Calculated properties

We ran r2SCAN meta-GGA on Sn3Pt2NiMg3 (P3m1) and found that its calculated band gap is 0.00 eV.
When alpha-Ta2C is calculated with r2SCAN meta-GGA, the calculated band gap is 0.00 eV. Experiment gives it a band gap of 0 eV (a metal, no gap).
When LaCBr (C2/m) is calculated with r2SCAN meta-GGA, the calculated band gap is 0.00 eV. Experiment gives it a band gap of 0 eV (Gd2C2I2 type, a metal, no gap).
When ZnBe2B2O6 (P-1) is calculated with HSE06 hybrid DFT, the calculated band gap is 7.03 eV.
When Al4Ga (R-3m) is calculated with r2SCAN meta-GGA, the calculated band gap is 0.00 eV.
We ran rev-vdW-DF2 on MoTe3SeI (P-1) and found that its calculated band gap is 0.48 eV.
When SnSb2Te4 (R-3m) is calculated with HSE06 hybrid DFT, the calculated band gap is 0.28 eV.
When CaC2-type LuC2 is calculated with r²SCANh, the calculated band gap is 0.00 eV. In the lab, it shows a band gap of 0 eV (a metal, no gap).
When HfSr2S4 (I4/mmm) is calculated with r²SCAN+rVV10, the calculated band gap is 0.87 eV.
We ran HSE06 hybrid DFT on huntite-type SmAl3B4O12 (remark: 4f levels left out) and found that its calculated band gap is 7.25 eV.
We ran HSE06 hybrid DFT on HgSbS3 (P-1) and found that its calculated band gap is 1.92 eV.
We ran HSE06 hybrid DFT on RbSiH3 (R3m) and found that its calculated band gap is 3.49 eV.
When ScAc2YO6 (R3) is calculated with G0W0 with spin-orbit coupling, the calculated band gap is 6.30 eV.
We ran GW (G0W0 from r²SCAN) on Y3PS3 (Pm-3m) and found that its calculated band gap is 1.38 eV.
When LiTlO2 (I41/amd) is calculated with HSE06 hybrid DFT, the calculated band gap is 1.24 eV.
We ran r²SCAN+U on Mo3YLiO8 (P3m1) and found that its calculated band gap is 2.05 eV.
We ran r2SCAN meta-GGA on NaNO3 (R3m) and found that its calculated band gap is 3.20 eV.
When antiferroelectric NaCN is calculated with HSE06 hybrid DFT, the calculated band gap is 6.85 eV.
We ran r2SCAN meta-GGA on ScZn2Ge (P4/mmm) and found that its calculated band gap is 0.00 eV.
When MgPo (F-43m) is calculated with HSE06 hybrid DFT, the calculated band gap is 1.88 eV.
When LaNiP (P-6m2) is calculated with r2SCAN meta-GGA, the calculated band gap is 0.00 eV.
We ran r²SCAN+rVV10 on CaZn2Sb2 (P-3m1) and found that its calculated band gap is 0.16 eV. Measurements on CaZn2Sb2 (P-3m1) find a band gap of 0.26 eV (polycrystal, thermal gap from the Seebeck maximum).
We ran r2SCAN meta-GGA on Y2AlNbO7 (Cm) and found that its calculated band gap is 4.59 eV.
We ran r²SCAN+rVV10 on InPb2S2Cl (P3m1) and found that its calculated band gap is 0.52 eV.
When ZrCaTl2S4 (C2/c) is calculated with HSE06 hybrid DFT, the calculated band gap is 1.85 eV.
When MgLa2Si2 (P4/mbm) is calculated with r²SCAN+rVV10, the calculated band gap is 0.00 eV.
We ran DD-r²SCANH with spin-orbit coupling on lucabindiite (KAs4O6Cl) and found that its calculated band gap is 5.88 eV.
We ran r2SCAN meta-GGA on AlSnO4B (Pnma) and found that its calculated band gap is 3.14 eV. In experiments on it, the band gap is 3.69 eV (powder, UV/Vis diffuse reflectance).
When TlK3F4 (Pm-3m) is calculated with DD-r²SCANH with spin-orbit coupling, the calculated band gap is 6.24 eV.
We ran HSE06 hybrid DFT on AgP8I (Pc) and found that its calculated band gap is 1.10 eV.
When vacancy-ordered double perovskite Cs2TeI6 is calculated with DD-RSH-CAM with spin-orbit coupling, the calculated band gap is 2.12 eV. Measurements on Cs2TeI6 (Fm-3m) find an optical gap of 1.59 eV (UV-vis reflectance).
When RbGeCl3 (P-3m1) is calculated with HSE06 hybrid DFT, the calculated band gap is 4.85 eV. Measurements on RbGeCl3 (P21/m) find an optical gap of 3.9 eV (powder, UV-visible absorption edge).